Pt7Pd (space group Fm-3m) | PET-OMat-S (machine-learned potential) | lowest optical phonon at the zone centre (negative if imaginary) 82.34 cm⁻¹
Cu3VO3Te (space group R3m) | TPSSh | volume 17.2 Å³/atom
In2Ga2Al3P7 (space group R3m) | PET-OMat-S (machine-learned potential) | elastic constant C44 36.78 GPa | Poisson's ratio (Hill average) 0.260 | Vickers hardness (empirical estimate) 6.257 GPa | longitudinal speed of sound in a polycrystal 6.015 km/s | transverse speed of sound in a polycrystal 3.425 km/s | elastic Debye temperature 402.1 K
InGa2AlP4 (space group C2/m) | HSE | calculated band gap 0.00 eV
PbGeO4 (space group P-421m), on the lattice of SnGeO4 | HLE17 | calculated band gap 0.52 eV
SnGeO4 (space group Pnc2) | HSE06+BSE | refractive index at 589 nm with excitons 2.046
Rh5Cu (space group P4/mmm), at a pressure of 12 GPa | r²SCAN | calculated band gap 0.00 eV
MgCd2HgO4 (space group R3m) | r²SCAN | density 6.936 g/cm³ | mean distance to the nearest neighbour 2.105 Å | lattice constant a 3.468 Å | lattice constant c 35.43 Å | mean distance from the Hg site to its 4 nearest neighbours 2.255 Å
Pt2B (space group P6_3/mmc) | r²SCAN (remark: without LO-TO splitting) | top optical phonon 515 cm-1
SnGe5S2Te4 (space group Cm), +1% uniaxial strain parallel to [100] | HSE | volume 26.6 Å³/atom
HfZrTiTe6 (space group P312) | optB88-vdW | volume 30.7 Å³/atom
CdMg2S3 (space group I-4m2) | DFT-LDA | calculated band gap 2.36 eV
palladium monogermanide (space group R-3m) | HSE (remark: doubtful: it includes the strain energy of another functional's geometry) | energy of formation -0.33 eV/atom
Pd4PtAg4 (space group I4/mmm) | r²SCAN | volume 15.9 Å³/atom
Sr2RuRhFe2Si4 (space group C222) | GGA-PBEsol | volume 16.9 Å³/atom
Fe8SbAs3 (space group I4mm) | SevenNet-l3i5 (machine-learned potential) (remark: doubtful: it relaxed to a cell whose proportions differ from the given one's by over 8%) | energy of formation -0.09 eV/atom
HfCo3Al2 (space group P4/mmm) | SevenNet-0 (machine-learned potential) | elastic constant C44 72.32 GPa | Poisson's ratio (Hill average) 0.366 | longitudinal speed of sound in a polycrystal 5.299 km/s | transverse speed of sound in a polycrystal 2.434 km/s | elastic Debye temperature 347.3 K
3R-molybdenum(IV) telluride, (0001)-plane biaxial strain: +1.5% | r2SCAN+rVV10 | volume 26.4 Å³/atom; vs experimental value: unstrained MoTe2 (P63/mmc): volume 24.96 Å³/atom (diffraction)
TaZrMo2P4 (space group Pmm2) | GGA-PBEsol | bulk modulus 201 GPa
Sc2SeTe (space group C2/m) | HSE | density of states within about 0.4 eV of the Fermi level 0.432 states/eV per atom
Mg4STe3 (space group R3m) | PET-OMAD-S (machine-learned potential) | shear modulus (Hill average) 11.94 GPa | Young's modulus (Hill average) 32.42 GPa | elastic constant C11 56.66 GPa | elastic constant C12 29.09 GPa | elastic constant C13 26.56 GPa | elastic constant C33 63.92 GPa
ScCu4Cd (space group F-43m), (110)-plane biaxial strain: +2.4% | GGA-PBEsol | density of states within about 0.2 eV of the Fermi level 0.509 states/eV per atom | energy relative to the unstrained cell 11.77 meV/atom | mean in-plane stress, positive in tension 5.301 GPa
SrAgSi3 (space group I4mm), (110)-plane biaxial strain: -1.2% | r²SCAN (remark: without LO-TO splitting) | top optical phonon 362 cm-1
CaPt2P4 (space group I4/mmm) | HSE | energy of formation -0.65 eV/atom